First-principles data

trigonal RbK2Cl3 in P-3m1 was studied in PBEsol (remark: without LO-TO splitting), where its highest zone-center phonon equals 178 cm⁻¹.

orthorhombic Ti3Pt3GeSi2 in Imm2 was studied in PET-OMat-S (machine-learned potential), where its formation energy equals -0.93 eV per atom.

tetragonal K2TeBr4I2 in I4/m (on the lattice of Rb2TeBr4I2) was studied in HISS, where its calculated smallest direct gap equals 3.058 eV.

Within PET-OMAD-S (machine-learned potential), trigonal AlSiP in P3m1 (-4.5% uniaxial strain along [0001]) is found to have a volume of 19.9 Å³ per atom.

Experiment gives Zr (Im-3m) a volume of 23.72 Å³/atom (diffraction). Within PBEsol, ω-Zr in P6/mmm is found to have a volume of 22.2 Å³ per atom.

Within HSE06, AlZn3 in R-3m (-1.5% biaxial strain in the (0001) plane) (remark: doubtful: it relaxed to a cell whose proportions differ from the given one's by over 8%) is found to have a calculated band gap of 0.00 eV.

Within PBEsol0+SOC, rhombohedral LiSc2NbO6 in R3 (+4.5% biaxial strain in the (0001) plane, other dimensions held) (remark: without LO-TO splitting) is found to have a highest zone-center phonon of 721 cm⁻¹.

trigonal HgZn5Se2Te4 in P3m1 was studied in r2SCAN, where its lattice constant a equals 4.270 Å, its lattice constant c equals 21.07 Å, its density equals 5.968 g/cm³ and its mean distance to the nearest neighbour equals 2.570 Å.

tetragonal BaSr2Mg in P4/mmm was studied in PBEsol, where its lowest optical phonon at the zone centre (negative if imaginary) equals 46.69 cm⁻¹, its resistivity from phonons at 300 K (in the basal plane) equals 53.48 μΩ cm, its resistivity from phonons at 300 K (along c) equals 74.81 μΩ cm, its electron-phonon coupling constant λ equals 0.399 and its electrons' mean free path at 300 K equals 4.708 nm.

Within PBEsol+DMFT, hexagonal Cd2MnS3 in P63mc (remark: not the ground state) is found to have a largest lasting moment of a d shell in the paramagnet of 4.816 μB and a largest instantaneous moment of a d shell of 4.835 μB.

cubic Y3NiAl4 in Im-3m was studied in LDA, where its volume equals 19.9 Å³ per atom.

tetragonal BeCd4Te5 in I-4 (at 2 GPa) was studied in r2SCAN, where its volume equals 30.9 Å³ per atom.